Calculated properties

At the r²SCAN level, MnRhPtAl (F-43m, #216) shows a magnetization M of 1.24 μB per atom.
At the LDA level, NbFePt2 (P4/mmm, #123) shows a magnetization M of 0.18 μB per atom.
According to LDA, MnCo2Ga3 (P4/mmm, #123) (-1.2% biaxial strain in the (110) plane) has a magnetization M of 0.40 μB per atom.
At the PBEsol+SOC level, rhombohedral lanthanum ferrite (at 5 GPa) shows a magnetization M of 0.65 μB per atom. As measured, LaFeO3 (orthorhombic perovskite, Pnma) at ambient pressure has a saturation moment per atom of 0.0088 μB (single crystal, in a saturating field, weak ferromagnetic moment of canted antiferromagnet).
At the HSE06 level, BaIr (R-3m, #166) (at 6 GPa) (remark: doubtful) shows a magnetization M of 0.03 μB per atom.
According to r²SCAN, Fe7Pt (Im-3m) has a magnetization M of 2.46 μB per atom.
According to SCAN, Mn4C5 (I4/m, #87) has a magnetization M of 0.83 μB per atom.
According to r²SCAN+rVV10, Cr6PdPtN2 (Fm-3m, #225) (+6.75% shear strain between [001] and [110]) has a magnetization M of 1.03 μB per atom.
At the r²SCAN+SOC level, FePdPt2 (P4/mmm) shows a magnetization M of 1.15 μB per atom.
At the HSE06 level, Mn3Pt (Pm-3m, #221) (+3% biaxial strain in the (110) plane, other dimensions held) shows a magnetization M of 2.99 μB per atom.
According to r²SCAN+SOC, Fe2AlGe (P4/mmm, #123) has a magnetization M of 0.07 μB per atom.
At the HLE16 level, RbCrTe2 (R3m, #160) shows a magnetization M of 0.75 μB per atom.
According to LC-ωPBE, Rb2VF4 (I4/mmm, #139) (+1% biaxial strain in the (001) plane) has a magnetization M of 0.00 μB per atom.
At the MS0 level, BaNi2Pb2O7 (I4/mmm) (on the lattice of BaNi2Sn2O7) shows a magnetization M of 0.33 μB per atom.
According to LDA, Y2VCu3 (R-3m, #166) (on the lattice of Y2VIr3) has a magnetization M of 0.43 μB per atom.
According to PBEsol, MnPtCoNi5 (P4/mmm) has a magnetization M of 1.02 μB per atom.
According to HSEsol, PtCo4Pd (P2/m) (on the lattice of MnCo4Pd) (remark: doubtful: a control may not isolate what it is meant to, or may not be quite as described) has a magnetization M of 1.47 μB per atom.
At the HISS level, Hf2VRu (P4/mmm, #123) (remark: not the ground state) shows a magnetization M of 0.75 μB per atom.
According to r²SCAN+rVV10, TaFeCoSi (F-43m) has a magnetization M of 0.50 μB per atom.
According to r²SCAN, Mg3MnFe2Pt6 (Cmmm, #65) (remark: not the ground state) has a magnetization M of 1.02 μB per atom.
At the HSE06 level, MnSnS4 (P2/m, #10) shows a magnetization M of 0.50 μB per atom.
At the r²SCAN level, Ru2Co (C2/c, #15) shows a magnetization M of 0.55 μB per atom.
According to WC, L21 NbCo2Al (-0.8% biaxial strain in the (001) plane) has a magnetization M of 0.47 μB per atom. Measurements on unstrained NbCo2Al (Fm-3m) find a saturation moment per atom of 0.3375 μB.
At the PBEsol+U+SOC level, NiSiO3 (R-3) (-1.5% uniaxial strain along [0001]) shows a magnetization M of 0.40 μB per atom.